With r2SCAN with spin-orbit coupling, we obtain for Ag2GaSe2I (space group Cc) a r2SCAN+SOC band gap of 1.01 eV.
Calculations on BiSbO2I2 (space group Cm) with r2SCAN with spin-orbit coupling yield a r2SCAN+SOC band gap of 1.31 eV.
Calculations on Cs4PbSe3 (space group Cm, no. 8) with r2SCAN with spin-orbit coupling yield a r2SCAN+SOC band gap of 1.94 eV.
Calculations on PbSnI4 (space group Pmm2, no. 25) with r2SCAN with spin-orbit coupling yield a r2SCAN+SOC band gap of 1.35 eV.
Calculations on CuZnGeSi2As5 (space group P1, no. 1) with r2SCAN with spin-orbit coupling yield a r2SCAN+SOC band gap of 0.64 eV.
With r2SCAN with spin-orbit coupling, we obtain for Be3ZnPo4 (space group R3m, no. 160) a r2SCAN+SOC band gap of 0.59 eV.
Calculations on CdTc2O7S (space group P3m1, no. 156) with r2SCAN with spin-orbit coupling yield a r2SCAN+SOC band gap of 2.50 eV.
With r2SCAN with spin-orbit coupling, we obtain for YAgPo2 (space group P3m1, no. 156) a r2SCAN+SOC band gap of 0.44 eV.
Calculations on CuInSnTe4 (space group I-4, no. 82) with r2SCAN with spin-orbit coupling yield a r2SCAN+SOC band gap of 0.31 eV.
Calculations on KTlTe3 (space group C2/c, no. 15) with r2SCAN with spin-orbit coupling yield a r2SCAN+SOC band gap of 0.78 eV.
Calculations on Sr2HgAs2 (space group Cmc21, no. 36) with r2SCAN with spin-orbit coupling yield a r2SCAN+SOC band gap of 0.41 eV.
With r2SCAN with spin-orbit coupling, we obtain for Pb3InPSe3 (space group R3m, no. 160) a r2SCAN+SOC band gap of 0.46 eV.
With r2SCAN with spin-orbit coupling, we obtain for Cs2HgS2 (space group Pbam, no. 55) a r2SCAN+SOC band gap of 2.65 eV.
In the lab, CuGaTe2 (I-42d) shows a band gap of 1.23 eV (chalcopyrite). With r2SCAN with spin-orbit coupling, we obtain for chalcopyrite CuGaTe2 a r2SCAN+SOC band gap of 0.55 eV.
Measurements on BiInSe3 (alloy, R-3m) find a band gap of 0.85 eV (film, optical). With r2SCAN with spin-orbit coupling, we obtain for BiInSe3 (space group R3m, no. 160) a r2SCAN+SOC band gap of 0.77 eV.
With r2SCAN with spin-orbit coupling, we obtain for ordered Cs0.5Rb0.5Cl (space group Fm-3m, no. 225) a r2SCAN+SOC band gap of 6.00 eV.